Q: What does DFT (LDA) give for BaVSe3 (P6_3/mmc, No. 194) (ferromagnetic)?
A: The cell volume per atom is 23 Å³ per atom.
When BaVSe3 (P63/mmc) is measured, the volume is 24.87 Å³/atom (diffraction).

Task: estimate the DFT (LDA) result for Ge2ScGaS5 (P3m1, No. 156) (at p = 8 GPa).
Answer: cell volume per atom 17 Å³ per atom

Q: What does DFT-PBE give for ZrV2P12 (C2/c, No. 15)?
A: The cell volume per atom is 17 Å³ per atom.

Q: What does MACE-MPA-0 (machine-learned potential) give for Hf5C2N3 (R-3m, No. 166) ((0001) in-plane biaxial strain of +1.2%)?
A: The cell volume per atom is 12 Å³ per atom.

Task: estimate the DFT-PBE result for MoSiC2 (P3m1, No. 156) ((0001) in-plane biaxial strain of +0.8%).
Answer: cell volume per atom 12 Å³ per atom

Task: estimate the DFT-r2SCAN result for HgZn5Se6 (Pm, No. 6).
Answer: cell volume per atom 24 Å³ per atom

Task: estimate the DFT-PBE result for Ta2Mo4CN5 (P3m1, No. 156) ((0001) in-plane biaxial strain of +2%).
Answer: cell volume per atom 11 Å³ per atom

Task: estimate the MACE-MPA-0 (machine-learned potential) result for skutterudite rhodium triantimonide ((001) in-plane biaxial strain of +2.4%).
Answer: cell volume per atom 27 Å³ per atom
As measured, unstrained RhSb3 (Im-3) has a volume of 24.59 Å³/atom (diffraction).

Q: What does rigid-ion Morse (force field) give for BaSrZr2O6 (P4/mmm, No. 123)?
A: The cell volume per atom is 15 Å³ per atom.

Q: What does r2SCAN+rVV10 give for 1T-HfSe2 (P-3m1)?
A: The cell volume per atom is 25 Å³ per atom.

Task: estimate the WC result for LaRhPb3 (I4mm).
Answer: cell volume per atom 27 Å³ per atom

Q: What does PBE+D3 give for Cd2SSe (R3m) (+1% biaxial strain in the (0001) plane)?
A: The cell volume per atom is 28 Å³ per atom.